r2SCAN predicts that Ca1 O6 Pb1 Ti2 [Amm2] has an atomic volume of 12.7 Å^3/atom.

r2SCAN predicts that Al8 Fe3 [C2/c] has an atomic volume of 13.6 Å^3/atom.

HSE06 gives stannite CuZn2InS4 an atomic volume of 20.7 Å^3/atom.

r2SCAN gives Bi1 La3 O6 [Cmcm] an atomic volume of 17.7 Å^3/atom.

r²SCAN+rVV10 predicts that chalcopyrite MgSiAs2 [I-42d] has an atomic volume of 23.2 Å^3/atom.

r2SCAN gives Ag6 O7 Si2 [P2/c] an atomic volume of 13.4 Å^3/atom. Measurements on it find a volume of 13.57 Å³/atom (diffraction).

HSE06 gives Bi1 Gd1 O8 V2 [I-4m2] an atomic volume of 14.0 Å^3/atom.

r²SCAN+rVV10 predicts that P3 Sc7 [P6_3mc] has an atomic volume of 19.6 Å^3/atom.